Simulation summary

In the lab, the (111) surface of Cu2O (Pn-3m) shows an ionisation energy of 5.78 eV ((111) face, 90 K, 6 eV laser photoemission). Within LDA+U, the (111) surface of Cu2O (space group Pn-3m) (7.3 Å film) is found to have an ionization energy of 5.48 eV.

Within rev-vdW-DF2, a neutral Pd-on-Ta antisite in Ta2PdSe6 (space group C2/m) (27-atom cell) is found to have a density of states within about 0.4 eV of the Fermi level of 0.294 states/eV per atom.

When AlAs (zincblende, F-43m) is measured, the electron affinity is 3.51 eV (298 K). A (101̄0) slab of WZ aluminum arsenide (slab thickness = 3.4 Å) was studied in RPBE, where its electron affinity equals 3.00 eV.

Within PBE, Na2TaNbO6 (space group R3) (remark: doubtful: it includes the strain energy of another functional's geometry) is found to have a formation energy of -2.61 eV/atom.

Within PBE, Al on the Hg site in ordered Cd₀.₅Hg₀.₅Te (space group R3m) (1/7 substitution) (remark: doubtful) is found to have a substitution energy of -0.32 eV.

Within PBEsol, YLuSi₂O₇ (space group C2) (remark: doubtful: it includes the strain energy of another functional's geometry) is found to have a formation energy of -3.25 eV/atom.

Experiment gives PbTe (Fm-3m) an electron affinity of 4.7 eV. Within PBE, a (110) slab of rocksalt lead telluride (space group Fm3̄m) (slab thickness = 9.1 Å) is found to have an electron affinity of 3.85 eV.

Within PBE, a (112̄0) slab of ordered Ge₀.₂₅Si₀.₇₅ (space group R3m) (film thickness: 7.8 Å, termination: H) is found to have an electron affinity of 3.46 eV.

Within optB88-vdW, a neutral missing In atom (site 2 of 2) in ordered Sc₀.₄In₀.₄Ga₀.₂N (space group R3m) (30-atom host supercell) (remark: doubtful: the moment doesn't fit the electron count, so bands are partly filled on this k-mesh) is found to have a net spin moment of the cell of 1.94 μB and a largest spin moment on one atom of 0.321 μB.

Within PBEsol+D3(BJ), a 2D form of ordered In₀.₇₅Ga₀.₂₅Te (space group Pm) (number of layers: 1) is found to have a hole mass (harmonic mean over directions) of 3.325 m_e.

In experiments on SnO (romarchite, P4/nmm), the formation enthalpy is -1.481 eV/atom. Within SCAN, tin monoxide (space group Pmn2₁) (remark: doubtful: it includes the strain energy of another functional's geometry) is found to have a formation energy of -1.32 eV/atom.

Sn₂GeSeTe₂ (space group P3m1) was studied in LDA, where its theoretical band gap equals 0.40 eV.

Within LDA, Ga4Se2STe3 (space group Cm) (remark: doubtful: it includes the strain energy of another functional's geometry) is found to have an energy of mixing from Ga4Se3Te3 and Ga4S3Te3 in the Cm structure of -12.81 meV/atom.

Within PBE, a neutral native H interstitial in SrGa₂H₂ (space group P3̄m1) (30-site supercell, all Δμ = 0 relative to the elemental phases) is found to have a formation energy of 1.21 eV.

A (010) slab of SnSi₂Ge₃ (space group Cm) (film thickness: 4.0 Å, termination: H) was studied in PBE (remark: doubtful: it includes the strain energy of another functional's geometry), where its surface energy relative to the bulk and H2 molecules equals 0.244 J/m².

Within r²SCAN, ordered Ge₀.₅Si₀.₅O₂ (space group P321) is found to have a volume of 16.7 Å³/atom.